DFT-PBE predicts that ordered Cd0.5Hg0.5S0.5Te0.5 in P2, no. 3 has a volume per atom of 28.3 A^3/atom. MACE-MPA-0 (machine-learned potential) gives CrMoN2 in P3m1, no. 156 (ordered, space group P3m1, 12% unlike pairs) a volume per atom of 9.3 A^3/atom. DFT-PBE gives ordered Si0.5Ge0.5 in P3m1, no. 156 a volume per atom of 22.0 A^3/atom. PET-OMat-S (machine-learned potential) predicts that ordered W0.5Mo0.5Ge0.5Si1.5 in P4mm, no. 99 has a volume per atom of 14.0 A^3/atom. PET-MAD-S 1.6 (machine-learned potential) gives InGaO3 in R3c, no. 161 (+0.8% (0001) biaxial strain) a volume per atom of 11.1 A^3/atom. Experiment gives unstrained InGaO3 (P63/mmc) a volume of 11.42 Å³/atom (diffraction). AM05 predicts that ordered Mg0.25Zn0.75O in I-42m, no. 121 (-1.2% (001) biaxial strain) has a volume per atom of 11.9 A^3/atom. DFT-PBEsol gives ordered CoGe0.25Si0.75 in P21, no. 4 a volume per atom of 11.0 A^3/atom. PW91 gives ordered In0.8Al0.2P in I-4, no. 82 a volume per atom of 25.6 A^3/atom.